Simulation summary

Pd5Pt3Te12 (space group Pm)
functional: PBEsol
electronic DOS in a window of about ±0.4 eV centered on the Fermi energy: 0.406 states/eV per atom
mixing energy relative to Pt$_2$Te$_3$ and Pd$_2$Te$_3$ in the R$\bar{3}$m structure: 9.241 meV per atom

HfCuP$_2$ (100) surface (space group P4/nmm), film 10.6 angstroms in thickness
functional: r²SCAN+SOC
electronic DOS in a window of about ±0.2 eV centered on the Fermi energy: 0.327 states/eV per atom

SnCa$_2$O$_4$ (100) surface (space group Pbam), film 8.6 angstroms in thickness
functional: PBEsol
valence band maximum below the vacuum level: 5.63 eV

Ti3VSi8 (space group C2), Al substituting for Si (site 5 of 6), 1 in 24
functional: PBEsol
substitutional energy: 0.16 eV

TiO$_2$ (001) surface (space group Pnma), film 13.6 angstroms in thickness
functional: Buckingham (force field)
γ$_{surf}$: 0.73 J m-2
expt.: TiO2 (rutile, P42/mnm): mean surface energy = 2.2 J/m² (calorimetry)

TaPd (space group P4/nmm), Na substituting for Ta, 1 in 16
functional: r²SCAN+rVV10+SOC
electronic DOS in a window of about ±0.4 eV centered on the Fermi energy: 0.459 states/eV per atom

IrCr$_3$Hf$_2$ (space group P6$_3$/mmc), neutral Ir-site vacancy, pure-element reservoirs, 36-atom supercell
functional: HSE06
remark: doubtful: it includes the strain energy of another functional's geometry
formation energy E$_f$: 5.31 eV

HgS (space group Pnma)
functional: rev-vdW-DF2
average electron effective mass: 0.32 m_e
expt.: HgS (zinc blende, F-43m): electron mass = 0.05 m_e

Al$_2$NP (010) surface (space group Cm), film 5.2 angstroms in thickness
functional: HISS
valence band maximum below the vacuum level: 6.03 eV

In$_5$AlGa$_4$P$_4$Sb$_6$ (space group Cm)
functional: PET-OMat-S (machine-learned potential)
E$_{form}$: -0.17 eV atom⁻¹

AuSrP (space group P$\bar{6}$m2)
functional: HSE06
electronic DOS in a window of about ±0.4 eV centered on the Fermi energy: 0.160 states/eV per atom

V$_7$Ti (space group R$\bar{3}$m), neutral vanadium antisite on the Ti site, supercell of 32 atoms, under titanium-rich conditions
functional: SevenNet-0 (machine-learned potential)
formation energy E$_f$: -0.34 eV

Ag3VS3Se (space group R3m), Pb substituting for Ag, 1 in 12
functional: r2SCAN
substitutional energy: -0.22 eV

MgPdGa, (10-10) film, about 8 Å thick (on the ordered crystal's own axes)
functional: HISS
E$_{vac}$ − E$_F$: 4.27 eV

CuRbTe$_3$ (space group C2/c)
functional: PBEsol
remark: without LO-TO splitting
top zone-centre optical mode: 189 cm^-1

Si$_5$GeSn$_4$ (space group I$\bar{4}$m2)
functional: LDA
calculated HOMO-LUMO gap: 0.157 eV
calculated largest energy gap near the Fermi level: 0.296 eV

Al$_3$Ni$_4$Hf (space group R$\bar{3}$m), Cd dopant on an Al site (8-fold site), 1 out of 12
functional: SOGGA
electronic DOS in a window of about ±0.4 eV centered on the Fermi energy: 0.501 states/eV per atom

L1₂-ordered AgPt$_3$, Ca dopant on an Ag site, 1 out of 8
functional: HISS
electronic DOS in a window of about ±0.4 eV centered on the Fermi energy: 0.581 states/eV per atom

CuRh$_4$ (110) surface (space group I4/m), film 8.4 angstroms in thickness
functional: r2SCAN
avg. NN distance r$_{NN}$: 2.547 Å
extent of the slab's atomic coordinates along the surface normal: 7.214 Å
minimum interatomic distance: 2.520 Å

Zn$_2$BaSi$_2$ (100) surface (space group I4/mmm), film 6.7 angstroms in thickness
functional: HISS+SOC
E$_{vac}$ − E$_F$: 3.50 eV

AuAg7 (space group Fm-3m), Mg substituting for Ag (next to 12 Ag), 1 in 28
functional: AM05
remark: doubtful: it includes the strain energy of another functional's geometry
substitutional energy: -0.67 eV

MgY2Zn3 (space group P-3m1), Sr substituting for Y (site 3 of 3), 1 in 12
functional: SevenNet-0 (machine-learned potential)
substitutional energy: 0.68 eV

cubic inverse perovskite Ca$_3$GeO
functional: r2SCAN
calculated largest energy gap near the Fermi level: 0.247 eV
calculated HOMO-LUMO gap: 0.247 eV
expt.: Ca3GeO (Imma): optical gap = 0.8 eV (from a Tauc plot for a direct gap, at room temperature, by diffuse reflectance, on a pressed powder)

YSr$_2$AsO$_6$ (space group R$\bar{3}$), neutral Li in an interstitial position, cell size N$_{atoms}$ = 30
functional: r2SCAN
net μ$_{spin}$ per cell: 1 μB
largest atomic spin magnetic moment: 0.238 μB

Cd2Si2SbPAs2 (space group C2)
functional: GLLB-SC
orientationally averaged effective hole mass (harmonic average): 0.161 m_e

NiIrScMg (space group F$\bar{4}$3m)
functional: r²SCAN+rVV10
electronic DOS in a window of about ±0.2 eV centered on the Fermi energy: 0.351 states/eV per atom
mean magnitude of the group velocity on the Fermi surface: 4.305 10⁵ m/s

Al$_3$InPd$_4$La$_2$ (space group C222)
functional: OFR2
electronic DOS in a window of about ±0.4 eV centered on the Fermi energy: 0.672 states/eV per atom

SnK$_2$Br$_4$ (space group C2/m)
functional: GW (G0W0 from r²SCAN)
calculated minimum direct energy gap: 4.147 eV

Pd$_4$Mo (space group R$\bar{3}$m), neutral Pd antisite on the Mo site, supercell of 35 atoms, under palladium-rich conditions
functional: PBEsol
formation energy E$_f$: -0.59 eV

NiPd$_4$ (space group I4/m)
functional: optPBE-vdW
electronic DOS in a window of about ±0.4 eV centered on the Fermi energy: 1.567 states/eV per atom
spin polarization near the Fermi level: -38.98 %
largest atomic spin magnetic moment: 0.935 μB

ZrS2, V substituting for Zr in a sheet, 25% V
functional: HISS
net μ$_{spin}$ per cell: 1 μB

SnY$_4$Te$_4$ (010) surface (space group C2/m), film 4.3 angstroms in thickness
functional: PBEsol
valence band maximum below the vacuum level: 4.53 eV